DFT results

## Zr3Te2S4 (P3m1)
r2SCAN+rVV10 results
incompressibility: 33 GPa

## rhombohedral Ca₃MoO₆ (R-3), (11-20)-oriented surface
HSE06, as a correction to r2SCAN+rVV10 results
remark: from the mean of two faces 0.7 eV apart; about 0.6 eV less on a face of like energy
HSE06 depth of the valence band maximum below the vacuum level: 6.18 eV
EA (HSE06): 2.14 eV

## moganite (silica)
r²SCAN results
ρ: 2.64 g cm⁻³
energy relative to competing phases: -427 meV/atom
cohesive energy of the solid: 6.44 eV atom⁻¹
lab value: SiO2 (amorphous, quartz glass): density = 2210 kg/m³ (293 K); SiO2 (phase not stated): cohesive energy = 6.43 eV per atom (heats of formation)

## hexagonal BaSnGe₃O₉ (P-6c2)
TASK results
calculated difference between the minimum direct gap and the fundamental gap with the TASK functional: 0.11 eV

## TaNi5 (Cmmm)
r2SCAN+rVV10 results
atomic volume: 11 Å³/atom

## MgZn2O3 (Cmc21)
G0W0 with spin-orbit coupling results
calculated Eg: 4.1 eV
lab value: MgZn2O3 (alloy, P63mc): band gap = 3.99 eV (film, optical transmission)

## La2W3O12 (C2/c)
r²SCAN results
incompressibility: 63 GPa
lab value: bulk modulus = 63.4 GPa (powder, diamond-anvil-cell XRD to 6 GPa)

## monoclinic BaW₂O₆ (C2/m)
r2SCAN+U results
shear modulus: 32 GPa
Young's modulus (Y): 87 GPa

## orthorhombic zinc orthotitanate (Imma), Agᵢ center
the study of a defect (r2SCAN, against HSE06's band edges, with one trapped carrier's self-interaction removed) results
energy of formation of the defect with the Fermi energy at the gap centre, in the growth limit that favours it: 2.96 eV
interstitial formation energy at mid-gap (elemental reference): 2.96 eV

## cubic Mg₃CdS₄ (P-43m), Ta_Mg center
the study of a defect (r2SCAN, against HSE06's band edges) results
energy of formation of the defect with the Fermi energy at the gap centre, in the growth limit that favours it: 2.09 eV

## orthorhombic Ba₃Ag₄Cd₄ (Immm)
r²SCAN results
shear modulus: 10 GPa
Young's modulus (Y): 27 GPa

## fcc platinum, (331)-oriented surface
r²SCAN results
γ_surf: 1.9 J/m²
lab value: Pt (Fm-3m): mean surface energy = 2.28 J/m² (polycrystal)

## monoclinic Ba₂SiTe₄ (P2₁/m), neutral v_Te center, Te-rich
r²SCAN results
formation enthalpy: 1.7 eV

## tetragonal NdPt₂Si₂ (P4/nmm)
r²SCAN results
shear modulus: 57 GPa
Young's modulus (Y): 152 GPa

## FeCo6Ga5 (Cmmm), double counting: fixed, kelvin: 600
r2SCAN+DMFT at 600 K with a fixed double counting results
magnetic-ion share of the DMFT DOS at the gap edge where that share is smaller (0 if gapless or if a wide band sets the gap): 0.00 %

## RuNbO4 (C2/m), no spin
r²SCAN results
ρ: 6.43 g cm⁻³
cohesive energy of the solid: 6.02 eV atom⁻¹
density of states at the Fermi level: 0.581 per eV per atom

## cubic Zn₂₆GeS₂₇ (F-43m)
r2SCANh results
net magnetic moment μ: 0.0 μB per atom

## perovskite NaSbO3 (Pnma)
r²SCAN results
heat of formation: -1.7 eV atom⁻¹

## rhombohedral CdGa₄As₄S (R3m)
derived from a search for surface states (r2SCAN+rVV10) results
remark: may differ on a face or cut of like energy
fraction of the bulk semilocal band gap retained at the surface: 95 %

## orthorhombic Y₂Se (Cmcm)
r2SCAN+rVV10 results
shear modulus: 39 GPa
Young's modulus (Y): 97 GPa

## rhombohedral CrTa₁₁N₁₂ (R32), (21-31)-oriented surface
GGA-PBEsol results
γ_surf: 3.2 J/m²

## rhombohedral NiSb₁₅Si₁₆Te₄₈ (R3)
r2SCAN+rVV10 results
calculated Eg: 0.0 eV

## cubic Ag₃Ge₅P₆ (I-43m), Cuᵢ center
a hydrogen-like model (on r2SCAN's band mass) results
remark: a hydrogen-like estimate
defect donor level below the conduction band edge: 0.01 eV
deepest defect level measured from the nearest band edge: 0.01 eV

## LiAl7Ti8N16 (P-1)
r²SCAN results
shear modulus: 196 GPa
Young's modulus (Y): 473 GPa

## tetragonal Sc₂ZrOs₂Cd (P4/mmm), face: (1 1 0)
r²SCAN results
surface energy γ of the (110) face with its energetically favored termination: 1.42 J/m²

## orthorhombic Sr₈Y₃Cu₈FeNb₄O₃₂ (Imm2)
r2SCAN+U results
remark: the magnetic order is undecided
net magnetic moment μ: 0.1 μB per atom

## cubic CuRh₂Se₄ (Fd-3m)
r²SCAN results
atomic volume: 20 Å³/atom

## cubic Zr₃₂C₃₁ (Pm-3m)
r²SCAN results
atomic volume: 13 Å³/atom

## monoclinic Ca₂Zn(PO₄)₂ (C2/m)
r²SCAN results
atomic volume: 13 Å³/atom

## ZrNbCo4 (F-43m)
r²SCAN results
ρ: 8.64 g cm⁻³
energy relative to competing phases: 84 meV/atom
cohesive energy of the solid: 5.25 eV atom⁻¹
density of states at the Fermi level: 0.94 per eV per atom

## YTaB4 (P6/mmm)
a learned potential, quasi-harmonic to first order, on a structure that the potential relaxed and DFT didn't results
linear thermal expansion coefficient αc at 300 K calculated with a machine learning interatomic potential: 7.2 ×10⁻⁶ K⁻¹

## Sc12Co6In (Im-3)
r²SCAN results
heat of formation: -0.2 eV atom⁻¹